| Crystal | Symmetry | System | Functional | V/N [Å3/atom] | measured |
|---|---|---|---|---|---|
| Ti2CoH2 | I4/mmm | - | PET-OMat-S (machine-learned potential) | 9.6 | - |
| ordered Ta<sub>0.5</sub>Nb<sub>0.5</sub>Mo | C2/m | - | SevenNet-0 (machine-learned potential) | 17.0 | - |
| Sr4NiPtZn2N2 | I4/mmm | - | DFT-PBEsol | 21.2 | - |
| RhSnSr | P4/nmm | uniaxial strain ε = +3% along [110] | rMS-RPBEl | 26.6 | - |
| Th3P4-type trihafnium tetranitride | - | - | DFT-r2SCAN | 10.8 | volume 10.75 Å³/atom (diffraction) |
| C<sub>4</sub>Ta<sub>3</sub>Ti | Pmmm | - | SOGGA | 10.7 | - |
| rock-salt GaTe | Fm-3m | - | DFT-r2SCAN | 25.2 | GaTe (C2/m): volume 29.94 Å³/atom (diffraction) |
| MgPb<sub>3</sub>Se<sub>4</sub> | R-3m | - | PET-MAD-S 1.6 (machine-learned potential) | 27.2 | - |